First-principles data

compound	symmetry	method	bulk resistivity at room temperature [μΩ cm]	measured
Zr₂GeSb₃	#115	r2SCAN	37	-
Rh₂SrGeSi	#107	PBEsol	15	-
shandite-type Sn₂Ni₃S₂	-	PBEsol	42	resistivity = 40 μΩ cm (polycrystal, 98% dense, 300 K, Linseis LSR3-800)
CuCo2S4	Fd-3m	PBEsol	145	resistivity = 400 μΩ cm (spinel, 298 K)
CuY₂Si₃	#187	PBEsol	22	-
ZnY₃Cl₃	#221	PBEsol	34	-
In₉Ni₂Cs	#191	r2SCAN	25	-
Zn₂Cu₃Li	#164	PBEsol	6	-
CuLi₂P₂	#119	r2SCAN	12	-
Tl₂HgPd₃	#191	r2SCAN	16	-
Cu₂Ca₂K	#187	PBEsol	7	-
In₂Pd₃Ca	#183	r2SCAN	9	-